Computed values

| Compound | Space group | System | Functional | Remark | ω$_{max}$(Γ) [cm-1] | measured |
|---|---|---|---|---|---|---|
| Ta$_2$Cl | C2/m, #12 | - | GGA-PBEsol | without LO-TO splitting | 256 | - |
| TaZrSi2 | R-3m | +2% biaxial strain in the (0001) plane | MACE-MPA-0 (machine-learned potential) | without LO-TO splitting | 333 | - |
| cubic Li$_3$Bi | Fm$\bar{3}$m, #225 | - | r²SCAN | without LO-TO splitting | 314 | - |
| NaSnFBr$_2$ | P4/mmm, #123 | - | PET-MAD-S 1.6 (machine-learned potential) | without LO-TO splitting | 154 | - |
| BaBiO$_2$Cl | Cmcm, #63 | on the lattice of PbBiO2Cl | LDA | without LO-TO splitting | 590 | - |
| NaLi$_2$F$_3$ | Immm, #71 | at 4.5 GPa | GGA-PBEsol | without LO-TO splitting | 466 | - |
| SrAlSn | P6$_3$/mmc, #194 | - | GGA-PBEsol | without LO-TO splitting | 289 | - |
| MoWS4 | P-6m2 | +0.5% biaxial strain in the (0001) plane | PBE+D3(BJ) | without LO-TO splitting | 464 | - |
| Ta$_3$SbO$_{10}$ | Amm2, #38 | - | PET-OMat-S (machine-learned potential) | without LO-TO splitting | 983 | - |
| InGaS$_2$ | I222, #23 | - | PET-MAD-S 1.6 (machine-learned potential) | without LO-TO splitting | 360 | - |
| HfPtS4 | P2/m | -1.5% uniaxial strain along [001] | PBE+D3(BJ) | without LO-TO splitting | 350 | - |
| SiC | R-3m | -1.6% uniaxial strain along [11-20] | GFN1-xTB (tight binding) | without LO-TO splitting | 841 | unstrained SiC (3-layer polytype, F-43m): highest zone-centre phonon = 795 cm⁻¹ (Raman) |